Computed values

| compound | space group | case | theory | remark | result | measured |
|---|---|---|---|---|---|---|
| orthorhombic SrSnO3 | Cmcm | uniaxial [100] strain of +1.6%, laterally clamped | DFT (PBEsol) | without LO-TO splitting | maximum zone-center phonon frequency (no LO-TO splitting) 646 cm-1 | - |
| tetragonal Ba2Mg2P2O | I4/mmm | - | DFT (PBEsol) | - | min. optical phonon freq. at Γ (imag. as negative) 75.37 cm-1 | - |
| Hf3BN2 | Immm | -2.25% biaxial strain in the (001) plane | r2SCAN+rVV10 | - | V/N 12 Å³/atom | - |
| hcp Hf | P63/mmc | - | rMS-RPBEl | - | V/N 22 Å³/atom | volume = 22.35 Å³/atom (diffraction) |